Computed values

As measured, ZrCl4 (P2/c) has a = 6.361, b = 7.407, c = 6.256 Å (X-ray diffraction, on the paper's own axes) and a density of 2.803 g/cm³ (monoclinic, 288 K). When monoclinic zirconium tetrachloride (ZrCl₄) (space group No. 13) is calculated with PBE+D3(BJ), the lattice parameter a is 6.326 Å, the cell parameter along the b axis is 7.407 Å, the unit-cell edge length c is 6.208 Å, the ρ is 2.808 g/cm^3, the mean NN distance is 2.395 Å and the β angle of the conventional unit cell is 108.7 °. We ran DFT-PBE on Sb substituting for Mo in NbMoCN (space group R3m) (1 in 7) and found that its lattice parameter a is 3.169 Å, its unit-cell edge length c is 15.35 Å, its mean dopant-site bond length (CN = 3) is 2.243 Å and its lattice volume change on a per-atom basis is 2.177 %. We ran DFT-PBE on a N atom occupying an O lattice site (N_O) (next to 1 Ti) in tetragonal TiV₂MoO₁₀ (space group No. 75) (1 in every 20 substituted) and found that its lattice parameter a is 6.726 Å, its unit-cell edge length c is 4.255 Å, its mean nearest-neighbor distance d_NN of the dopant site is 1.811 Å and its lattice volume change on a per-atom basis is -1.287 %. When rhombohedral In₂PSb (space group No. 166) is calculated with DFT-PBE, the lattice parameter a is 4.002 Å, the unit-cell edge length c is 21.68 Å, the ρ is 6.335 g/cm^3, the mean NN distance is 2.855 Å and the shortest nearest-neighbor distance is 2.770 Å.